## S1 Se3 W2 [P3m1], neutral selenium vacancy defect (site 1 of 3), 24-atom supercell
HSEsol results
calculated largest eigenvalue gap in the neighborhood of the Fermi level: 1.066 eV
calculated electronic gap between occupied and empty levels: 1.066 eV

## wurtzite CdS [P63mc], neutral S vacancy, 36-atom cell
HSE06@PBE results
calculated largest eigenvalue gap in the neighborhood of the Fermi level: 2.781 eV
calculated electronic gap between occupied and empty levels: 2.781 eV
measured: undoped CdS (wurtzite, P63mc): band gap = 2.42 eV (at Γ)

## F1 H4 P1 [P6_3mc], oxygen dopant on a fluorine site, on 1 of 6 sublattice sites
PBEsol0 results
remark: doubtful
calculated largest eigenvalue gap in the neighborhood of the Fermi level: 3.796 eV

## rock-salt PbTe [Fm-3m], neutral native tellurium interstitial, 32-atom supercell
HSE06@PBE results
calculated largest eigenvalue gap in the neighborhood of the Fermi level: 0.502 eV
calculated electronic gap between occupied and empty levels: 0.502 eV
measured: undoped PbTe (Fm-3m): band gap = 0.3 eV (298 K)

## Li1 Mg1 P1 [P-62m], tellurium dopant on a phosphorus site (next to 3 Li and 6 Mg), 16.7% Te doping
PBE+D2 results
calculated largest eigenvalue gap in the neighborhood of the Fermi level: 0.331 eV
calculated electronic gap between occupied and empty levels: 0.000 eV
measured: undoped Li1 Mg1 P1 (cubic MgAgAs type (C1b, half-Heusler), F-43m): band gap = 2.3 eV (powder, 300 K, UV-Vis diffuse reflectance)

## Pt1 S6 Se2 Sn3 [P1], chlorine dopant on a selenium site (next to 1 Pt and 2 Sn), on 1 of 4 sublattice sites
PBE+D3(BJ) results
calculated largest eigenvalue gap in the neighborhood of the Fermi level: 0.810 eV
calculated electronic gap between occupied and empty levels: 0.000 eV

## C2 Hf1 Si1 [R3m]
PW91 results
calculated largest eigenvalue gap in the neighborhood of the Fermi level: 1.307 eV
calculated electronic gap between occupied and empty levels: 1.307 eV

## bct C [I4/mmm]
DFT-PBE results
calculated largest eigenvalue gap in the neighborhood of the Fermi level: 2.403 eV
calculated electronic gap between occupied and empty levels: 2.403 eV
measured: C (diamond, Fd-3m): band gap = 5.5 eV (bulk)

## Ba3Zr2O7 [I4/mmm], Cl substituting for O (site 3 of 3), 1 in 14
DFT (r2SCAN) results
calculated largest eigenvalue gap in the neighborhood of the Fermi level: 3.776 eV
calculated electronic gap between occupied and empty levels: 0.000 eV

## Al1 Ga3 O6 [R3]
DFT (LDA) results
calculated largest eigenvalue gap in the neighborhood of the Fermi level: 3.440 eV
calculated electronic gap between occupied and empty levels: 3.440 eV
measured: Al0.5Ga1.5O3 (alloy, monoclinic beta, C2/m): band gap = 5.15 eV (film, XPS energy loss onset)

## tetragonal SrTiO3, scandium dopant on a titanium site, on 1 of 8 sublattice sites
DFT-PBEsol results
calculated largest eigenvalue gap in the neighborhood of the Fermi level: 2.015 eV
calculated electronic gap between occupied and empty levels: 0.000 eV
measured: undoped SrTiO3 (perovskite, I4/mcm): band gap = 3.22 eV (single crystal, 8 K, photoluminescence)

## Ba4 Cl7 I1 [Pm], neutral chlorine vacancy defect (site 6 of 7), 24-atom supercell
PBEsol+D3(BJ) results
remark: doubtful: a missing or small moment may come from starting with too little spin, or none
calculated largest eigenvalue gap in the neighborhood of the Fermi level: 3.967 eV
calculated electronic gap between occupied and empty levels: 0.000 eV

## matlockite PbFCl, neutral native lead interstitial, 24-atom supercell
HSE06@PBE results
calculated largest eigenvalue gap in the neighborhood of the Fermi level: 1.267 eV
measured: undoped PbFCl (P4/nmm): optical gap = 4.59 eV (single crystal, transmission edge)

## alpha-LiSiNO
mBJ results
calculated largest eigenvalue gap in the neighborhood of the Fermi level: 7.005 eV
calculated electronic gap between occupied and empty levels: 7.005 eV

## Al1 As2 Li1 O7 [C2], neutral oxygen vacancy defect (next to 1 Al, 1 As and 1 Li), 33-atom supercell
DFT (LDA) results
calculated largest eigenvalue gap in the neighborhood of the Fermi level: 2.440 eV
calculated electronic gap between occupied and empty levels: 2.440 eV

## Al2PAs [R3m], neutral As vacancy, 28-atom cell
DFT-PBEsol results
calculated largest eigenvalue gap in the neighborhood of the Fermi level: 1.260 eV
calculated electronic gap between occupied and empty levels: 0.000 eV